Q: What does DFT-r2SCAN give for ordered Mg₀.₅Zn₀.₅Sc₂Se₄ (#216)?
A: The cell length a is 11.09 angstrom, the density is 4.385 g/cm^3, the mean NN distance is 2.566 angstrom, the shortest Se–X distance (X in the first shell) is 2.489 angstrom and the longest Se–neighbour distance in the first coordination sphere is 2.725 angstrom.

Task: estimate the DFT-HSE06 result for europium(III) oxide (Eu₂O₃) (#164) (in the Lu₂O₃ lattice).
Answer: maximum local spin moment 5.907 μ_B

Q: What does HISS give for C2 Hf1 N2 W3 (#166)?
A: The volume is 10.5 Å³/atom.

Task: estimate the DFT-r2SCAN result for Ge3SnC4 (Pm).
Answer: cell length a 4.760 angstrom, length of lattice vector b 2.923 angstrom, unit-cell edge length c 8.185 angstrom, density 5.625 g/cm^3, mean NN distance 1.821 angstrom and conventional unit-cell parameter β 94.33 °

Task: estimate the PBEsol+SOC result for Co2 Fe9 Mn1 (#123).
Answer: density of states within about 0.4 eV of the Fermi energy 0.983 states/eV per atom, maximum local spin moment 2.575 μ_B and maximum absolute local orbital moment 0.075 μ_B

Task: estimate the PET-OMAD-S (machine-learned potential) result for brookite titanium dioxide (#61).
Answer: volume 10.6 Å³/atom
In experiments on it, the volume is 10.72 Å³/atom (diffraction).

Q: What does SevenNet-0 (machine-learned potential) give for S4 Si1 Zn2 (#122)?
A: The C44 is 26.14 GPa and the Voigt-Reuss-Hill Poisson ratio ν_VRH is 0.309.

Task: estimate the DFT-PBEsol result for B1 Mg1 N3 Sr2 (#123).
Answer: electron band mass 0.18 mₑ

Task: estimate the r2SCAN+SOC result for Sn2 Sr1 Zn2 (#11).
Answer: enthalpy of formation -0.40 eV/atom

Q: What does DFT-r2SCAN give for B19 WIr (#51) (ε = +2.4% along [001], all other strain components zero)?
A: The mean NN distance is 2.727 angstrom, the shortest Ir–X distance (X in the first shell) is 2.727 angstrom and the longest Ir–neighbour distance in the first coordination sphere is 2.859 angstrom.

Q: What does DFT-r2SCAN give for Mg1 P1 Sb1 Sn1 (#24) (in the MgSnPAs lattice)?
A: The calculated band gap is 0.92 eV.

Task: estimate the DFT-HSE06 result for F1 Lu1 S1 (#166) (+3.38% shear, axes [0001] and [112̄0]) (remark: doubtful).
Answer: electron band mass 0.53 mₑ